Q: What does DFT (r2SCAN) give for the lutetium copper sulfide LuCuS2 (space group P6_3mc)?
A: The density is 6.46 g/cm^3 and the cohesive energy is 5.07 eV/atom.

Q: What does r²SCAN+rVV10 give for the magnesium iridium sulfide MgIr2S4 (space group Fd-3m)?
A: The volume per atom is 19 Å3/atom.

Task: estimate the DFT (r2SCAN) result for the Th-Al compound ThAl3 (space group P6_3/mmc).
Answer: bulk modulus B 89 GPa

Q: What does DFT (r2SCAN) give for Mn2EuAsN (space group Cmcm) (remark: the magnetic order is undecided)?
A: The net magnetic moment μ is 1.4 μB per atom.

Q: What does DFT (r2SCAN) give for Sr4TcO6 (space group R-3c)?
A: The bulk modulus B is 103 GPa.

Task: estimate the DFT (r2SCAN) result for Ba4CaGe2Bi (space group I4/mcm).
Answer: volume per atom 38 Å3/atom

Task: estimate the DFT (r2SCAN) result for the Ag-Sn compound Ag3Sn (space group Amm2).
Answer: rigidity modulus 21 GPa and tensile modulus 58 GPa
As measured, Ag3Sn (Pmmn) has a Young's modulus of 75 GPa (nanoindentation).

Q: What does r²SCAN+U give for Mg4NiMn2FeO8 (space group I4/mmm)?
A: The volume per atom is 10 Å3/atom.

Task: estimate the DFT (r2SCAN) result for Ti2CoAl3 (space group R-3m).
Answer: rigidity modulus 96 GPa and tensile modulus 228 GPa

Q: What does DFT (r2SCAN) give for the (101) surface of FeCoAl2 (space group I4/mmm)?
A: The work function is 4.0 eV.

Task: estimate the DFT (r2SCAN) result for Hf3InB4Bi (space group P3m1).
Answer: bulk modulus B 97 GPa

Q: What does DFT (r2SCAN) give for Ta9C2N7 (space group R-3m)?
A: The rigidity modulus is 248 GPa and the tensile modulus is 602 GPa.

Task: estimate the DFT (r2SCAN) result for a (210) slab of scandium nickel arsenide ScNiAs (space group Pnma) (remark: on (210), N next to Sc, H to Ni and Sc).
Answer: r²SCAN barrier height ΔE‡ for dissociating adsorbed NH3 1.11 eV, energy of the NH3 dissociation transition state with the r2SCAN functional -0.03 eV and r²SCAN co-adsorption energy of adjacent NH3 fragments -0.89 eV

Task: estimate the DFT (r2SCAN) result for a (010) slab of In4LaBa4KO12 (space group Cmmm).
Answer: ionization potential (IP) 4.2 eV

Task: estimate the DFT (r2SCAN) result for a (112) slab of Fe-Ga compound Fe7Ga (space group I4/mmm).
Answer: work function 4.1 eV

Task: estimate the DFT (r2SCAN) result for the iron germanide Fe7Ge4 (space group Cmcm).
Answer: volume per atom 13 Å3/atom

Task: estimate the DFT (r2SCAN) result for Gd3Sb5O12 (space group I-43m) (face: (2 1 0)).
Answer: average surface energy of the equilibrium crystal shape 0.83 J/m^2, equilibrium morphology flatness 1, elongation of the crystal's equilibrium form 1 and 5 nm particle formation energy -2.261 eV/atom

Task: estimate the DFT (r2SCAN) result for the nickel iridium oxide Ni3IrO6 (space group R3).
Answer: ΔHf -1.0 eV/atom

Q: What does DFT (r2SCAN) give for a (001) slab of Al23GdGeSi5O48 (space group Pm) (remark: may be polar)?
A: The specific surface energy is 1.2 J/m^2.

Q: What does DFT (r2SCAN) give for YAlN2 (space group Fdd2)?
A: The ΔHf is -1.5 eV/atom.

Task: estimate the hybrid DFT (HSE06) result for iridium(III) oxide (space group R-3c) (non-spin-polarized).
Answer: ΔHf -0.4 eV/atom

Task: estimate the hybrid DFT (HSE06) result for MgBe2SeS2 (space group Imm2).
Answer: calculated smallest direct band-gap energy Eg,dir 3.09 eV

Q: What does DFT (r2SCAN) give for the Mo-Ir-Pt compound MoIrPt2 (space group I4/mmm) (remark: the magnetic order is undecided)?
A: The maximum on-site magnetic moment is 0.36 Bohr magnetons, the saturation magnetic polarisation Js is 0.08 T, the unsigned degree of spin polarisation at EF is 3 % and the energy of the lowest non-ferromagnetic order relative to the ferromagnetic state is 4 meV per magnetic atom.

Q: What does DFT (r2SCAN) give for Ba2Sr4Cr2Ge3WO18 (space group P-3m1)?
A: The maximum on-site magnetic moment is 2.31 Bohr magnetons, the saturation magnetic polarisation Js is 0.00 T and the energy of the lowest non-ferromagnetic order relative to the ferromagnetic state is -19.2 meV per magnetic atom.